Simulation summary

hexagonal tungsten trioxide [P6/mmm], Hf at the W position, 11.1% Hf
functional: DFT (LDA)
remark: doubtful: the cells may be in different spin or electronic states, so their differences needn't come from the stated change
total magnetic moment per cell: 0.013 μB
maximum local spin moment: 0.001 μB

CsP2H3O6 [P-1], Sb at the P position (site 2 of 2), 1 in 4
functional: HISS
calculated maximum gap around the Fermi energy: 6.250 eV
calculated HOMO-LUMO gap: 6.250 eV

Al5NiRh2Ru2, (110)-cut slab, about 8 Å thick, with Pt for the outermost Ru
functional: vdW-DF3-opt1
remark: doubtful
electronic DOS in a window of about ±0.2 eV centered on the Fermi energy: 0.372 states/eV per atom

Al3Sc2La(110) [P4/mmm], 12.2 Å film
functional: DFT-PBEsol
electronic DOS in a window of about ±0.2 eV centered on the Fermi energy: 0.634 states/eV per atom

ordered Cd0.75Zn0.25S [R3m], Li at the Zn position, 1 in 4
functional: r2SCAN+SOC
energy of substitution: 0.48 eV

Ni4BaO8 [R-3m], S at the Ni position (site 1 of 2), 1 in 8
functional: DFT-PBEsol
unit-cell edge length a: 5.659 angstrom
lattice parameter c: 18.16 angstrom
mean dopant–neighbour distance over the 6 closest atoms: 1.695 angstrom
volumetric strain based on volume per atom: -2.126 %

ScZr3Co8 [R3m], Lu substituting for Sc, 1 in 4
functional: DFT-HSE06
electronic DOS in a window of about ±0.4 eV centered on the Fermi energy: 0.779 states/eV per atom

diamond (carbon), (111) face, 10.3 Å film, hydrogen-capped
functional: DFT-PBEsol
E_vac − E_VBM: 3.58 eV

Hf5C3Sn2 [C2/m], Si at the C position (site 2 of 2), 1 in 9
functional: DFT-HSE06
energy of substitution: 2.74 eV

zinc molybdate [C2/m], F at the O position (site 3 of 5), 1 in 16
functional: DFT-r2SCAN
calculated maximum gap around the Fermi energy: 2.861 eV
calculated HOMO-LUMO gap: 0.608 eV
expt.: undoped ZnMoO4 (P2/c): band gap 3.17 eV (powder, diffuse reflectance)

Ag3Nb [Fm-3m]
functional: DFT (LDA)
incompressibility: 174 GPa

Ag2HgGeS3Se [Cm], (010) surface, 15.9 Å film
functional: DFT-HSE06
E_vac − E_VBM: 6.64 eV

AlFe2Mn [F-43m], neutral Fe monovacancy (next to 4 Fe and 4 Mn), 32-atom cell, from the pure elements
functional: PET-OMat-S (machine-learned potential)
defect formation enthalpy ΔHf: 1.65 eV

BiGd2O2 [I4/mmm]
functional: PET-OMat-S (machine-learned potential)
average volume per atom: 21.3 Å³/atom

AlSc4YN6 [C2/m], Hf at the Sc position (site 1 of 2), 1 in 16
functional: DFT-r2SCAN
calculated maximum gap around the Fermi energy: 0.618 eV
calculated HOMO-LUMO gap: 0.000 eV

Sn4AgAuNi2(010) [C2/m], 8.2 Å film
functional: r2SCAN+rVV10
workfunction: 4.67 eV

ordered Mg0.25Cd0.75Te [Amm2], As at the Te position (next to 2 Cd and 2 Mg), 1 in 16
functional: DFT-HSE06
remark: doubtful: it includes the strain energy of another functional's geometry
energy of substitution: 2.22 eV

Au2Ca3Sr4 [C2/m]
functional: DFT-PBEsol
average volume per atom: 37.8 Å³/atom

V2Ti3C5, (010)-cut slab, about 8 Å thick, with Cr for the outermost Ti
functional: BLYP
electronic DOS in a window of about ±0.2 eV centered on the Fermi energy: 0.607 states/eV per atom
spin polarisation near the Fermi level: 3.88 %

Ni3PdTiZr2As4 [Pm]
functional: DFT-HSE06
calculated HOMO-LUMO gap: 0.000 eV

magnesium sulfate(110) [I4_1/amd], 4.7 Å film
functional: r2SCAN+rVV10
γ_surf: 0.68 J m⁻²

Cd2Pb2S3Te [Cm]
functional: DFT-PBEsol
lowest zone-centre optic mode frequency (negative when imaginary): 42.55 1/cm

ZrCu2Na2S4(010) [C2/m], 7.4 Å film
functional: SCAN+rVV10
remark: doubtful: it includes the strain energy of another functional's geometry
γ_surf: 0.82 J m⁻²

Fe3As(10-10) [P6_3/mmc], 8.7 Å film
functional: HSE03
remark: doubtful
workfunction: 4.58 eV

Bi2AuPtBa [P2_1/m]
functional: r2SCAN+SOC
electronic DOS in a window of about ±0.2 eV centered on the Fermi energy: 0.325 states/eV per atom

TaSiC2 [Cm]
functional: r2SCAN+SOC
electronic DOS in a window of about ±0.2 eV centered on the Fermi energy: 0.313 states/eV per atom

Pt3IrSb8 [R-3], neutral He interstitial, 24-atom cell
functional: r2SCAN+SOC
electronic DOS in a window of about ±0.4 eV centered on the Fermi energy: 0.347 states/eV per atom

SnSi3C2Ge2(110) [Fmm2], 4.9 Å film
functional: DFT-r2SCAN
γ_surf: 0.59 J m⁻²

zirconium disulfide [P2_1/m]
functional: DFT-HSE06
average volume per atom: 20.3 Å³/atom

CuC4NH3I [P-1], two-dimensional structure, 1 layer
functional: HSE06+D3
thickness between the outermost atoms: 5.522 angstrom
unit-cell edge length a: 4.253 angstrom
lattice parameter b: 8.975 angstrom

Al5Rh4Ir [P4/mmm], neutral Al monovacancy (site 3 of 3), 40-atom cell, from the pure elements
functional: r2SCAN+SOC
remark: doubtful: it includes the strain energy of another functional's geometry
defect formation enthalpy ΔHf: 2.38 eV

PdCo [P-6m2]
functional: GAM
magnetization M: 1.10 μ_B/atom
expt.: PdCo (Fm-3m): saturation moment per atom 1.16 μB (extrapolated to 0 K and infinite field, magnetic induction)